{"compound": "tetragonal AlTe2Zr2", "space_group": "I4/mmm", "method": "DFT (PBE)", "crystallographic density D_x [g/cm³]": 6.43, "energy above the convex hull of competing phases [meV atom⁻¹]": 213, "cohesive energy (E_coh) [eV/atom]": 4.72, "N(E_F) [per eV per atom]": 0.90}
{"compound": "tetragonal Be2GaLiSe4", "space_group": "I-4", "method": "HSE06 hybrid DFT", "net magnetic moment μ [Bohr magnetons per atom]": 0.0}
{"compound": "monoclinic CrF5Li", "space_group": "P2_1/c", "method": "r2SCAN+U", "formation energy from the elements [eV/atom]": -2.8}
{"compound": "tetragonal AsEu5Nb4O20", "space_group": "I4_1/a", "system": "pH: 7", "method": "a Pourbaix diagram (r2SCAN, with tabulated energies of ions and oxides)", "thermodynamic driving force for aqueous decomposition at pH 7 and a potential of 1.23 V [eV/atom]": 0.00, "dissolved plus gaseous atom fraction on an O- and H-free basis (pH = 7, E = 1.23 V) [%]": 0.0, "volume of oxygen-bearing solid decomposition products relative to the original volume at 1.23 V and pH 7": 0.0}